DFT results

We ran PET-OMat-S (machine-learned potential) on ordered AlAs0.2Sb0.8 (R3m) and found that its cell volume per atom is 28.9 A^3/atom.
Experiment gives PtTe (R-3m) a volume of 22.65 Å³/atom (diffraction). We ran MACE-MPA-0 (machine-learned potential) on PtTe (R-3m) and found that its cell volume per atom is 24.1 A^3/atom.
As measured, MnSnO3 (R-3) has a volume of 12.02 Å³/atom (diffraction). We ran rigid-ion Morse (force field) on MnSnO3 (R32) (remark: not the ground state) and found that its cell volume per atom is 12.0 A^3/atom.
We ran SevenNet-0 (machine-learned potential) on Ir2GeSi (Pmm2) and found that its cell volume per atom is 14.7 A^3/atom.
When Ti2SiGe3 (P2/c) is calculated with LAK, the cell volume per atom is 15.7 A^3/atom.
When CaMgF4 (Pmmn) is calculated with DFT (PBE), the cell volume per atom is 12.2 A^3/atom.
As measured, Cs2TeBr6 (Fm-3m) has a volume of 35.71 Å³/atom (diffraction). We ran DFT (PBE) on vacancy-ordered double perovskite Cs2TeBr6 and found that its cell volume per atom is 40.3 A^3/atom.
We ran SevenNet-0+D3(BJ) (machine-learned potential) on NaMo3Se3 (P63/m) and found that its cell volume per atom is 19.7 A^3/atom.
In experiments on Sn (I41/amd), the volume is 27.06 Å³/atom (298 K, diffraction). We ran DFT (PBE) on fcc Sn and found that its cell volume per atom is 28.1 A^3/atom.
We ran SevenNet-l3i5 (machine-learned potential) on Sc4AlGaN6 (C2/m) and found that its cell volume per atom is 10.9 A^3/atom.
In experiments on Bi2Se3 (Pnma), the volume is 28.11 Å³/atom (diffraction). We ran PET-OMat-S (machine-learned potential) on Bi2Se3 (Pnma) and found that its cell volume per atom is 30.3 A^3/atom.
We ran DFT (PBE) on Ga4C (R-3m) and found that its cell volume per atom is 19.8 A^3/atom.